Computed values

| compound | space group | case | measured | functional | remark | result |
|---|---|---|---|---|---|---|
| rhombohedral Hf3Zr2N5 | R-3m | ε_biax = +2% in the (0001) plane, all other strains zero | - | PET-MAD-S 1.6 (machine-learned potential) | - | strain energy 14.18 meV atom⁻¹; average of the two in-plane principal stresses (tension taken as positive) 9.225 GPa |
| skutterudite KCo4Sb12 | - | - | - | DFT (PBE) | - | E_form -0.2 eV/atom |
| elpasolite cesium lithium yttrium chloride | - | +1% biaxial strain parallel to (110) | unstrained Cs2LiYCl6 (Fm-3m): band gap 7.5 eV (estimate from optical spectroscopy) | DFT (PBE) | - | computed bandgap 4.9 eV |
| cubic Sn3N4 (tin(IV) nitride) | I-43d | pressurized to 20 GPa | - | PBE+D3(BJ) | doubtful: it includes the strain energy of another functional's geometry | enthalpy relative to the P63/m phase -352.0 meV atom⁻¹ |
| rhombohedral KMnSe2 | R3m | - | - | DFT (PBEsol) | not the ground state | E_form -0.7 eV/atom |
| α-quartz germania | - | - | formation enthalpy -550 kJ/mol (298 K, thermochemical tables) | DFT (PBEsol) | - | E_form -1.5 eV/atom |
| alpha-germanium monosulfide | - | - | band gap 1.8 eV (300 K) | PBE0 | - | computed bandgap 2.5 eV |
| Ti3TaAl8 | Imm2 | -1% biaxial strain in the (010) plane | - | EAM (force field) | doubtful: it relaxed to a cell whose proportions differ from the given one's by over 8% | strain energy 0.640 meV atom⁻¹; average of the two in-plane principal stresses (tension taken as positive) -0.618 GPa |
| Co | Fm-3m | - | Co (cubic close-packed (fcc), nanocrystalline, Fm-3m): ordered moment 1.8 μB (film, 21.6 nm, for Co, 300 K, SQUID magnetometry) | PBEsol+SOC | - | DOS within ~0.2 eV of E_F 1.187 states/eV per atom; Fermi-surface average of v_F 3.643 10⁵ m/s; largest local spin magnetic moment μ_spin 1.718 Bohr magnetons |
| hexagonal RbLiS | P63/mmc | lattice fixed to that of KLiS | - | DFT (PBEsol) | - | bulk modulus K 42 GPa |
| cubic SrCu3Mn4O12 | Im-3 | - | a = 7.336 Å (CaCu3Mn4O12 type) | PBE+U | - | a-axis lattice constant 7.448 Å |
| wurtzite aluminum nitride | P63mc | - | - | DFT (PBE) | - | frequency of the lowest Γ-point optical mode (negative values denote imaginary frequencies) 237.4 cm-1 |
| cubic WNi2Al | Fm-3m | - | - | DFT (PBEsol) | - | elastic stiffness coefficient c44 115.5 GPa; Poisson's ratio (Hill) 0.392 |
| trigonal Co3Ni2Ru | P-3m1 | - | - | SevenNet-l3i5 (machine-learned potential) | - | polycrystalline shear modulus in the Voigt-Reuss-Hill approximation 77.55 GPa; E_VRH 209.8 GPa; elastic stiffness coefficient c11 391.1 GPa; elastic stiffness coefficient c12 186.5 GPa; elastic stiffness coefficient c13 148.1 GPa; elastic stiffness coefficient c33 387.3 GPa |
| TiTa2N3 | I4/mmm | - | - | DFT (PBEsol) | - | frequency of the lowest Γ-point optical mode (negative values denote imaginary frequencies) 90.14 cm-1 |
| monoclinic HfTi3O8 | P2/m | ε_biax = -1.5% in the (001) plane, all other strains zero | - | DFT (PBE) | - | m_h* (harmonic average over directions) 2.329 m_e; strain energy 8.116 meV atom⁻¹; average of the two in-plane principal stresses (tension taken as positive) -7.939 GPa |
| SnGe11 | P3m1 | - | - | PET-OMAD-S (machine-learned potential) | - | E_form 0.0 eV/atom |
| rhombohedral Mg4ZnO5 | R-3m | - | - | SevenNet-l3i5 (machine-learned potential) | - | E_form -2.4 eV/atom |
| tetragonal NiNb2O6 (nickel niobate) | P42/mnm | - | - | DFT (PBE) | - | largest local spin magnetic moment μ_spin 1.576 Bohr magnetons |
| Ti7CrN8 | P-3m1 | - | - | DFT (PBE) | - | total magnetic moment per atom 0.1 Bohr magnetons per atom |
| monoclinic SnSi3C2Ge2 | Pm | pressurized to 10 GPa | - | rev-vdW-DF2 | - | computed bandgap 0.0 eV |
| ZrTiC2 | R-3m | - | - | DFT (LDA) | - | DOS within ~0.2 eV of E_F 0.150 states/eV per atom; Fermi-surface average of v_F 5.506 10⁵ m/s; energy per atom referenced to the C2/m structure -16.90 meV atom⁻¹ |
| monoclinic Ge4WZrO8 | P2/m | - | - | PET-MAD-S 1.6 (machine-learned potential) | - | frequency of the lowest Γ-point optical mode (negative values denote imaginary frequencies) 75.00 cm-1 |
| ScTaInC | P3m1 | P3m1 order with 17% unlike pairs | - | DFT (PBEsol) | - | volume per atom 16 Å^3/atom |